Rh$_2$CdTe (P4/nmm) / r²SCAN / magnetic moment: 0.00 μB/atom
+0.6%-strained GaP with magnesium doping of 1×10¹³ cm⁻³ / VASP (r2SCAN) / binding energy: 44.4 meV / freeze-out temperature: 50.8 K
HfGeS (P4/nmm) / r²SCAN / volume: 17.4 Å³/atom [lab value: volume = 17.25 Å³/atom (diffraction)]
4H-SiC crystal grown at 1400 °C (anion share 1) with Al incorporated at 10^20.7 cm⁻³ / VASP (PBEsol) / log10 of the holes per cm³: 20.70 / supersaturation: 0.634 eV
Dy$_2$TeO$_6$ (P321) / r²SCAN (remark: 4f moments left out) / magnetic moment: 0.00 μB/atom
Cd$_4$SiS$_6$ (Cc) / HSE06 / calculated band gap: 2.58 eV [lab value: band gap = 2.75 eV (monoclinic)]
Pd$_2$B (Pnnm) / r2SCAN+rVV10 / volume: 12.6 Å³/atom [lab value: volume = 12.47 Å³/atom (diffraction)]
RhBi2 (P21/c), (100) surface / RPBE / adsorption energy of O by RPBE: 1.26 eV / adsorption energy of CO by RPBE: -1.33 eV / adsorption energy of O less that of CO by RPBE: 2.59 eV
YBiO$_2$Cl$_2$ (Imma) / r2SCAN+D4 / holes' least distance to the next band, among the states near their edge: 0.00 eV / hole mass in the lightest direction: 0.80 mₑ / holes' distance to the next band at their edge: 0.08 eV
crystal of SnS with lithium doping of 10^18.32 per cm³, thermally annealed at 250 °C following 350 °C growth at anion share 1 under hydrogen at 10^−2 bar / our DFT code (r2SCAN) (remark: hydrogen from H2 or its compound with the anion, whichever gives it the lower chemical potential; an upper limit) / log10 of the compensating charge per cm³: 12
LaPtZn (Pnma) / r²SCAN / formation energy: -0.98 eV/atom
1T-Li$_2$NiO$_2$ / r²SCAN / formation energy: -1.65 eV/atom
Ba5Al4Si4H6 (R3m) / r2SCAN+rVV10 / volume: 20.9 Å³/atom
Cs$_8$Sb$_2$O$_9$ (C2/m) / r²SCAN / magnetic moment: 0.00 μB/atom
K$_2$Ca$_2$Si$_2$O$_7$ (P-31m) / r²SCAN / depth of the self-trapped hole's level: 2.23 eV / hole self-trapping energy: 0.79 eV
Cu: the Cu(100) surface with 2 Cu and 1 Si added, structure 3d49b8 / r²SCAN / energy from the start: -0.83 eV
Ni$_2$OsIr$_2$ (C2/m) / r²SCAN / volume: 12.8 Å³/atom
PbGe(BO3)2 (R-3) / PBEsol / density: 5.99 g/cm³
(001)-oriented AcNiGe surface (P4/nmm), NSP calculation / r²SCAN / work function: 2.28 eV
LaMg3Ru2 (P6/mmm) / r²SCAN / volume: 20.3 Å³/atom
MgMoO$_4$·H$_2$O (Fddd) / DD-r2SCANH with spin-orbit coupling / calculated band gap: 8.72 eV
BiO2 (Fm-3m), (331) surface / PBE (remark: perhaps lowered by a distortion) / surface energy: 0.29 J/m2
V3W2Si3 (P3) / r²SCAN / density: 9.25 g/cm³ / energy above competing phases: 54 meV/atom / cohesive energy: 5.92 eV/atom / states at Fermi level: 0.58 per eV per atom
YWO$_4$Cl (C2/m) / HSE06 / calculated least direct gap: 4.90 eV
2H-CuInO$_2$ (P6$_3$/mmc) / r²SCAN / magnetic moment: 0.00 μB/atom
ZrCu$_4$Al$_8$ (I4/mmm) / r²SCAN / formation energy: -0.29 eV/atom
Mg$_2$HfCo$_4$B$_4$ (I4/mmm) / r²SCAN / density: 7.08 g/cm³ / energy above competing phases: 59 meV/atom / cohesive energy: 5.21 eV/atom / states at Fermi level: 0.40 per eV per atom
CaYAlO$_4$ (I4mm) / r²SCAN / hole self-trapping energy: 0.39 eV / depth of the self-trapped hole's level: 1.79 eV
NV⁻ center with one Ge atom at the cap site in diamond containing 3.55% ¹³C / r2SCAN with core polarisation / contact coupling a of ¹³C at C1: 161 MHz
AlAs with a GaAs content of 42% and beryllium doping of 10^17.7 cm⁻³, for a growth temperature of 590 °C and an anion share of 0.7 / VASP (PBEsol with hybrid band edges) / log10 of the holes per cm³: 17.59 / acceptor level: 0.0485 eV / supersaturation: -0.396 eV
ZrTc$_2$Sb (Fm-3m) / r²SCAN / formation energy: -0.34 eV/atom
Pt/Rh/Pd(111) at +1.5% strain / RPBE with the computational hydrogen electrode / overpotential of oxygen reduction: 0.584 V